1. holmium iron nickel antimonide (Ho7FeNi8Sb8) (F-43m), double counting: fixed, bands: r2scan, kelvin: 600: r2SCAN+DMFT at 600 K with a fixed double counting relative change in resistivity for a tenfold reduction in the assumed scattering rate 5 %, DMFT power factor in the paramagnetic state at 600 K 2.2 μW/(cm K²), electronic thermal conductivity κe in the paramagnetic state at 600 K from DMFT 1.7 W/(m·K)
2. niobium vanadium boride (NbV4B6) (Cmmm): r2SCAN meta-GGA bulk modulus K 289 GPa
3. silver manganese palladium oxide (Ag4Mn3PdO6) (C2/m): r2SCAN meta-GGA density ρ 7.47 g cm⁻³, E_compound − E_competing phases 81 meV per atom, cohesive energy 4.25 eV per atom, N(EF) 0.32 per eV per atom
4. iron cobalt boride (FeCoB2) (Pmmn): r2SCAN meta-GGA bulk modulus K 271 GPa
5. half-Heusler MgCuSn: r2SCAN meta-GGA average volume per atom 20 Å3/atom [expt.: volume = 20.09 Å³/atom (diffraction)]
6. vanadium osmium carbide (V2Os7C) (P63/mmc): r2SCAN meta-GGA 58.4 nm reflectivity calculated with time-dependent DFT 38.7 %, 30.4 nm reflectivity calculated with time-dependent DFT 1.05 %, TDDFT absorption depth at 58.4 nm 3.9 nm, TDDFT absorption depth at 30.4 nm 20.0 nm
7. Sc4NbV3Ir8Sb8 (P-4), gap: HSE06, wavelength: 365, period: 100, width: 30, height: 100: Meep, on r2SCAN with the gap of HSE06 wire-grid polarisation extinction ratio for 365 nm light 32.7 dB, transmission of the wire grid at 365 nm 71 %
8. Sr2CaTi3Pd6Sb6 (Fdd2): r2SCAN meta-GGA total magnetic moment per atom 0.0 μ_B/atom
9. Gd2Fe3Ni7 (C2/m): r2SCAN meta-GGA shear modulus μ 64 GPa, tensile modulus 167 GPa
10. CuGe3SbSe5 (P3m1), wavelength: 248: HSE06 with independent particles linear absorption coefficient at a wavelength of 248 nm from HSE06 hybrid-functional bands 133.98 per μm, HSE06 high-frequency dielectric constant in the independent-particle approximation 23.72
11. In7As5S3 (Cm): r2SCAN+rVV10 enthalpy of formation -0.5 eV per atom
12. KCdGaSb2 (Pnma): HSE06+D3 density ρ 5.27 g cm⁻³
13. titanium vanadium carbide (TiVC2) (Pmmn): r2SCAN meta-GGA enthalpy of formation -0.8 eV per atom
14. BaPbHf2(BO3)4 (R32): HSE06 hybrid DFT calculated energy band gap 5.8 eV
15. Ag2ZnGeS4 (P-42m), temperature: 300: r2SCAN meta-GGA phonon thermal conductivity along the c axis at 300 K from r2SCAN Boltzmann transport calculations 0.70 W/(m·K)
16. ruthenium titanium germanide (Ru2TiGe) (P4/mmm): r2SCAN meta-GGA r2SCAN BTE mean free path Λ50 at 50% thermal conductivity accumulation at 300 K 15.9 nm, proportion of heat-carrying phonon scattering due to four-phonon interactions in an r2SCAN BTE calculation at 300 K 10.0 %, increase in κL from natural abundance to isotopically pure at 300 K in r2SCAN 15.8 %
17. La2NiTiO6 (P21/c): r2SCAN+U shear modulus μ 83 GPa, tensile modulus 213 GPa
18. ScTiSbO6 (P312): r2SCAN meta-GGA total magnetic moment per atom 0.0 μ_B/atom
19. NaAl4W3Re4O27 (Pmc21): r2SCAN meta-GGA enthalpy of formation -2.3 eV per atom
20. silver copper oxide (Ag3Cu5O4) (C2/m): r2SCAN+U calculated energy band gap 0.8 eV
21. Al6C3N2 (R-3m): r2SCAN+rVV10 enthalpy of formation -0.7 eV per atom
22. nickel manganese oxide (NiMn2O4) (P4122): r2SCAN+U enthalpy of formation -1.8 eV per atom
23. Zn2GeSiSb4 (I-4), (100) surface: r2SCAN meta-GGA surface energy 0.6 J m⁻²
24. sodium ruthenium oxide (NaRuO3) (Pnma): r2SCAN, with HSE06's ε∞ max. Gamma-point phonon frequency (incl. LO/TO splitting) 814 cm^-1, maximum refractive index n over all polarization directions 3.39
25. scandium zirconium nitride (ScZr2N3) (Immm): r2SCAN meta-GGA resistivity ρ at 300 K 13 μΩ-cm
26. Zn2SnSi2As2Se (P-4m2): r2SCAN meta-GGA density ρ 4.75 g cm⁻³, E_compound − E_competing phases 108 meV per atom, cohesive energy 3.22 eV per atom
27. NaHgCdInTe4 (I-4), temperature: 600, bands: hse06, carriers: holes, doping: 19: r2SCAN's bands fitted to HSE06's (with spin-orbit coupling) HSE06+SOC band gap of the bands used 0.86 eV
28. rock-salt ZnO (Fm-3m): r2SCAN, Reuss's bound at 300 K Reuss bulk modulus KR at 300 K (r2SCAN) 181.6 GPa [expt.: bulk modulus = 202.5 GPa (powder, 300 K, high-pressure X-ray diffraction)]
29. thallium niobium oxide (Tl2Nb2O7) (Ima2): SCAN density ρ 7.69 g cm⁻³
30. La-Pt-Al compound LaPtAl3 (I4mm): r2SCAN meta-GGA Ep,mid/Ep,max of the three principal plasma energies 1, total solar absorptance of a smooth, flat surface 40 %, daylight transmittance at a film thickness of 10 nm 28 %, quasi-static Q_LSPR (−ε1/ε2) at 633 nm 0.32, reflectivity R(λ = 633 nm) 60 %, reflectivity difference ΔR between polarisations at λ = 633 nm 11 points
31. AgCuHgZnI6 (C2): r2SCAN+rVV10 shear modulus μ 8 GPa, tensile modulus 20 GPa
32. magnesium zinc oxide (Mg2ZnO3) (P-3m1): HSE06 hybrid DFT calculated direct gap Eg^dir 5.08 eV, density ρ 4.75 g cm⁻³, E_compound − E_competing phases 43 meV per atom